Computed values

When RuZnAs in P-62m, no. 189 is calculated with optB88-vdW, the electronic DOS in a window of about ±0.2 eV centered on the Fermi energy is 0.532 states/eV per atom. When ZrCu3S4 in P-43m is calculated with GGA-PBEsol, the isotropic shear modulus μ (Hill approximation) is 17.91 GPa, the VRH-averaged elastic modulus E is 46.26 GPa, the elastic stiffness constant C11 is 84.92 GPa, the elastic stiffness constant C12 is 13.08 GPa, the elastic stiffness constant C44 is 10.78 GPa and the Hill-averaged Poisson ratio is 0.292. We ran r2SCAN+D3(BJ)-ATM on HfZnSiO5 in C2/c, no. 15 and found that its orientationally averaged electronic relative permittivity ε_r,∞ is 3.320 and its long-wavelength refractive index n_∞ averaged over polarisation directions is 1.822. Experiment gives SnZnCu2Se4 (I-4) a highest zone-centre phonon of 236 cm⁻¹ (powder, Raman). When kesterite-type SnZnCu2Se4 is calculated with r²SCAN (remark: without LO-TO splitting), the highest-frequency Γ mode without LO–TO splitting is 225 1/cm. We ran r2SCAN+D3(BJ) on Cr3S2 in I4/mmm, no. 139 and found that its ΔH_f is -0.16 eV per atom. When ScK2F5 in P4/mmm, no. 123 is calculated with HSE, the minimum optical phonon frequency ω_min at the Γ point (imaginary modes negative) is -64.74 1/cm. When Pd3AgCa8 in P422, no. 89 is calculated with GGA-PBEsol, the minimum optical phonon frequency ω_min at the Γ point (imaginary modes negative) is 14.91 1/cm. We ran WC on ordered K0.5Rb1.5PtH2 in P-4m2, no. 115 (-1.6% [100] uniaxial strain) and found that its energy relative to the unstrained structure is 0.629 meV per atom and its uniaxial stress (tension positive) is -0.499 GPa. We ran evGW0@r2SCAN on Ba3Hf2O7 in I4/mmm (+0.75% biaxial strain in the (100) plane) and found that its theoretical minimum vertical band gap is 5.185 eV. We ran GGA-PBEsol on In3CuP2S2 in P-4m2, no. 115 and found that its elastic stiffness constant C44 is 37.33 GPa, its Hill-averaged Poisson ratio is 0.323, its longitudinal sound velocity v_l (polycrystalline) is 4.738 km s⁻¹, its polycrystalline transverse sound velocity is 2.424 km s⁻¹ and its θ_D^el is 284.1 K. When ZrAl2PbO6 in P-3m1, no. 164 is calculated with GGA-PBEsol, the ΔH_f is -2.58 eV per atom. We ran r²SCAN on CaMg3As2N6 in P1 and found that its ε_s is 9.3. We ran HSE on Mg2C3 in C2/m, no. 12 (-1.5% isotropic strain within the (100) plane) and found that its theoretical bandgap is 2.70 eV. When unstrained SbNbO4 (Pna21) is measured, the band gap is 3.12 eV (powder). When SbNbO4 in Cmc21 (+1.6% biaxial strain in the (001) plane, other dimensions held) is calculated with HSEsol, the theoretical bandgap is 3.27 eV. When Al2GaB2N5 in Cm, no. 8 (strained +5.4% in shear between [001] and [010]) is calculated with B3LYP, the theoretical bandgap is 4.91 eV. We ran r2SCAN+D4 on Ba4SeTe3 in Pmmm (-0.8% biaxial strain in the (001) plane) and found that its energy relative to the unstrained structure is 5.603 meV per atom and its mean in-plane stress (negative in compression) is -0.530 GPa. When Zn2SeTe in P-4m2 is calculated with mBEEF, the ΔH_f is -0.61 eV per atom. When CuV in Pm-3m, no. 221 is calculated with WC, the electronic DOS in a window of about ±0.2 eV centered on the Fermi energy is 1.070 states/eV per atom and the mean Fermi speed is 2.130 10⁵ m/s. We ran r²SCAN on NbTi2Si2 in P4/mbm, no. 127 (+3% [110] uniaxial strain) and found that its electronic DOS in a window of about ±0.2 eV centered on the Fermi energy is 0.448 states/eV per atom, its energy relative to the unstrained structure is 11.54 meV per atom and its uniaxial stress (tension positive) is 7.778 GPa. We ran PET-OMAD-S (machine-learned potential) on RuNb3 in Immm, no. 71 and found that its atomic volume is 16.4 A^3/atom. We ran DFT-LDA on InIr2Zr in I4/mmm, no. 139 and found that its ΔH_f is -0.66 eV per atom. When ordered Zn0.5Cd0.5At2 in P2221, no. 17 is calculated with PET-MAD-S 1.6 (machine-learned potential), the atomic volume is 41.9 A^3/atom. When WSnBaO6 in P312, no. 149 is calculated with r²SCAN, the ΔH_f is -2.43 eV per atom. When Na4SiCN4 in C2/m, no. 12 is calculated with PET-MAD-S 1.6 (machine-learned potential), the minimum optical phonon frequency ω_min at the Γ point (imaginary modes negative) is 97.61 1/cm. We ran r²SCAN on PbSn2Fe3 in P-6m2, no. 187 and found that its minimum optical phonon frequency ω_min at the Γ point (imaginary modes negative) is 81.01 1/cm. When NaRbPH in P3m1, no. 156 is calculated with DFT-LDA, the atomic volume is 22.5 A^3/atom. We ran GGA-PBEsol on ordered WIn0.5Ga0.5O4 in Imm2, no. 44 and found that its atomic volume is 11.3 A^3/atom. We ran r²SCAN on Ga3NPSb in P3m1 and found that its cell parameter a is 3.786 Å, its lattice constant c is 9.554 Å, its ρ_calc is 5.264 g/cc, its average nearest-neighbor distance is 2.214 Å, its shortest Sb–X distance (X in the first shell) is 2.533 Å and its d_max from Sb to its first coordination shell is 2.698 Å. We ran PET-MAD-S 1.6+D3(BJ) (machine-learned potential) on BeCaBaSb2 in Cmc21, no. 36 (at 1.5 GPa) and found that its minimum optical phonon frequency ω_min at the Γ point (imaginary modes negative) is 57.52 1/cm. We ran optB88-vdW on ZrTi3C4 in Pmmm and found that its electronic DOS in a window of about ±0.2 eV centered on the Fermi energy is 0.152 states/eV per atom. We ran HISS on ordered Ca2Ta0.5Nb0.5N3 in C2, no. 5 and found that its atomic volume is 12.7 A^3/atom. When PbCaK2O4 in P2/m, no. 10 is calculated with HISS+SOC (remark: doubtful: the k-points may have missed a band edge, or a crossing of bands), the theoretical bandgap is 3.52 eV.